DFT results

At the vdW-DF-cx level, ZrMn4Al8 in I4/mmm (at 2 GPa) shows a volume of 14 Å³ per atom.
At the GGA-PBE level, Cs4PbCTe in No. 160 shows a volume of 59 Å³ per atom.
According to r²SCAN+D3(BJ), cadmium dichloride (CdCl2) in No. 137 has a volume of 24 Å³ per atom. Experiment gives CdCl2 (R-3m) a volume of 24.94 Å³/atom (diffraction).
According to PET-OMAD-S (machine-learned potential), α-quartz silicon(IV) oxide has a volume of 13 Å³ per atom. As measured, it has a volume of 12.58 Å³/atom (diffraction).
According to PET-MAD-S 1.6 (machine-learned potential), TiZr2Ta5Si4 in Cmm2 (-1% uniaxial strain along [010]) has a volume of 17 Å³ per atom.
According to MACE-MPA-0 (machine-learned potential), YCoCu in No. 74 has a volume of 16 Å³ per atom.
At the GGA-PBE level, chalcopyrite CuInS2 in I-42d (-2% biaxial strain in the (001) plane) shows a volume of 22 Å³ per atom. In the lab, unstrained CuInS2 (I-42d) shows a volume of 21.22 Å³/atom (diffraction).
According to vdW-DF-C09, LaFe5 in No. 191 has a volume of 14 Å³ per atom.
According to PET-OMAD-S (machine-learned potential), TaCu in Pm-3m has a volume of 15 Å³ per atom.
According to r²SCAN, dicopper selenide (Cu2Se) in No. 224 has a volume of 23 Å³ per atom. When Cu2Se (F-43m) is measured, the volume is 16.60 Å³/atom (diffraction).
At the GGA-PBE level, Sc2Co7B3 in No. 191 shows a volume of 11 Å³ per atom.
According to GGA-PBEsol, hexagonal zinc telluride in No. 186 has a volume of 28 Å³ per atom. In the lab, ZnTe (P63mc) shows a volume of 27.59 Å³/atom (diffraction).
According to LAK, zinc-blende GaSb in F-43m has a volume of 31 Å³ per atom.
According to GGA-PBE, B6N5P in Cm has a volume of 7 Å³ per atom.
At the MACE-MPA-0 (machine-learned potential) level, Pt3CuAl4 in No. 146 shows a volume of 14 Å³ per atom.
According to GGA-PBE, nickel monoantimonide (NiSb) in No. 194 (initial structure: wurtzite) has a volume of 21 Å³ per atom.
At the SevenNet-0 (machine-learned potential) level, WMo in Cmme shows a volume of 16 Å³ per atom.
According to GGA-PBEsol, Mg2Cd2SeTe3 in No. 8 (ε_[001] = +0.8%, uniaxial) has a volume of 32 Å³ per atom.
At the PBE+U level, CdCoO2 in No. 55 shows a volume of 13 Å³ per atom.
At the GGA-PBEsol level, CeSnO4 in No. 15 shows a volume of 13 Å³ per atom.
At the PET-MAD-S 1.6 (machine-learned potential) level, Hg3ZnSeTe3 in R3m shows a volume of 32 Å³ per atom.
At the GGA-PBEsol level, ScInGaN3 in No. 8 (-1.6% equibiaxial strain in (100)) shows a volume of 13 Å³ per atom.
According to GGA-PBEsol, potassium tetrafluoroiodate(III) (KIF4) in No. 140 has a volume of 19 Å³ per atom.
According to rVV10, WPtSe4 in No. 10 has a volume of 23 Å³ per atom.
According to PET-OMat-S+D3(BJ) (machine-learned potential), AgInCl4 in No. 166 has a volume of 24 Å³ per atom.
According to PBE+D3(BJ), L12 NbRu3 in Pm-3m (-2.4% biaxial strain in the (001) plane) has a volume of 14 Å³ per atom.
According to GGA-PBE, ZrTa3Si2 in Pmc21 has a volume of 17 Å³ per atom.
According to PET-MAD-S 1.6 (machine-learned potential), LaNi2P2 in No. 139 (remark: doubtful: it relaxed to a cell whose proportions differ from the given one's by over 8%) has a volume of 16 Å³ per atom. In experiments on LaNi2P2 (I4/mmm), the volume is 15.47 Å³/atom (diffraction).
At the r²SCAN+D3(BJ) level, zinc monoxide (ZnO) shows a volume of 12 Å³ per atom. Experimentally, ZnO (P63mc) has a volume of 11.80 Å³/atom (diffraction).
According to PET-MAD-S 1.6 (machine-learned potential), In2Al2BN5 in R3m has a volume of 12 Å³ per atom.
According to PBE+D3(BJ), LiCu2P2 in I4/mmm has a volume of 14 Å³ per atom. In the lab, LiCu2P2 (I4/mmm) shows a volume of 14.43 Å³/atom (diffraction).
At the GGA-PBEsol level, NiAl2 in Fm-3m shows a volume of 15 Å³ per atom.